Simulation summary

| Formula | Symmetry | Method | Result | measured |
|---|---|---|---|---|
| cubic ordered Si0.375Ge0.625 | P-43m, cubic | DFT (r2SCAN) | calculated Vickers hardness (empirical relation) 9.182 GPa; longitudinal sound speed in the polycrystalline material 6.180 km s⁻¹; transverse sound velocity vt of the polycrystalline aggregate 3.777 km s⁻¹; Debye temperature derived from elastic moduli 444.6 K | - |
| trigonal Al3As3In3P2Sb | P31m, trigonal | DFT-PBEsol | calculated Vickers hardness (empirical relation) 4.741 GPa; longitudinal sound speed in the polycrystalline material 4.832 km s⁻¹; transverse sound velocity vt of the polycrystalline aggregate 2.628 km s⁻¹; Debye temperature derived from elastic moduli 297.0 K | - |
| cubic ordered InSb0.25P0.75 | P-43m, cubic | DFT-PBE | calculated Vickers hardness (empirical relation) 3.923 GPa; longitudinal sound speed in the polycrystalline material 4.207 km s⁻¹; transverse sound velocity vt of the polycrystalline aggregate 2.313 km s⁻¹; Debye temperature derived from elastic moduli 250.4 K | - |
| AlGa3N4 | P-43m | r2SCAN+D3(BJ) | calculated Vickers hardness (empirical relation) 17.44 GPa; longitudinal sound speed in the polycrystalline material 8.130 km s⁻¹; transverse sound velocity vt of the polycrystalline aggregate 4.593 km s⁻¹; Debye temperature derived from elastic moduli 682.3 K | - |
| trigonal B6NP5 | P31m, trigonal | DFT-PBE | calculated Vickers hardness (empirical relation) 26.46 GPa; longitudinal sound speed in the polycrystalline material 11.71 km s⁻¹; transverse sound velocity vt of the polycrystalline aggregate 7.606 km s⁻¹; Debye temperature derived from elastic moduli 1128 K | - |
| Al4AsP3 | P-43m | DFT-PBE | calculated Vickers hardness (empirical relation) 6.832 GPa; longitudinal sound speed in the polycrystalline material 7.225 km s⁻¹; transverse sound velocity vt of the polycrystalline aggregate 4.121 km s⁻¹; Debye temperature derived from elastic moduli 490.5 K | - |
| SnSi3C4 | P-43m | DFT-PBEsol | calculated Vickers hardness (empirical relation) 22.30 GPa; longitudinal sound speed in the polycrystalline material 9.343 km s⁻¹; transverse sound velocity vt of the polycrystalline aggregate 5.726 km s⁻¹; Debye temperature derived from elastic moduli 832.1 K | - |
| orthorhombic Al6As2PSb3 | Pmm2, orthorhombic | DFT-PBEsol | calculated Vickers hardness (empirical relation) 5.143 GPa; longitudinal sound speed in the polycrystalline material 5.309 km s⁻¹; transverse sound velocity vt of the polycrystalline aggregate 2.975 km s⁻¹; Debye temperature derived from elastic moduli 335.1 K | - |
| Ga3Al3As2PSb3 | P31m | PBE+D3(BJ) | calculated Vickers hardness (empirical relation) 5.413 GPa; longitudinal sound speed in the polycrystalline material 4.913 km s⁻¹; transverse sound velocity vt of the polycrystalline aggregate 2.804 km s⁻¹; Debye temperature derived from elastic moduli 315.7 K | - |
| cubic tin nitride (Sn3N4) | I-43d, cubic | DFT-PBEsol | calculated Vickers hardness (empirical relation) 6.054 GPa | Sn3N4 (Fd-3m): Vickers hardness 11 GPa (load 1 N) |
| Si5C3 | P-43m | r2SCAN+rVV10 | calculated Vickers hardness (empirical relation) 20.11 GPa; longitudinal sound speed in the polycrystalline material 10.89 km s⁻¹; transverse sound velocity vt of the polycrystalline aggregate 6.736 km s⁻¹; Debye temperature derived from elastic moduli 953.5 K | - |
| Sn3SiC4 | P-43m | DFT (LDA) | calculated Vickers hardness (empirical relation) 18.05 GPa; longitudinal sound speed in the polycrystalline material 7.048 km s⁻¹; transverse sound velocity vt of the polycrystalline aggregate 4.284 km s⁻¹; Debye temperature derived from elastic moduli 587.8 K | - |
| trigonal Al3GaIn2N6 | P31m, trigonal | DFT (r2SCAN) | calculated Vickers hardness (empirical relation) 14.17 GPa; longitudinal sound speed in the polycrystalline material 7.622 km s⁻¹; transverse sound velocity vt of the polycrystalline aggregate 4.220 km s⁻¹; Debye temperature derived from elastic moduli 608.1 K | - |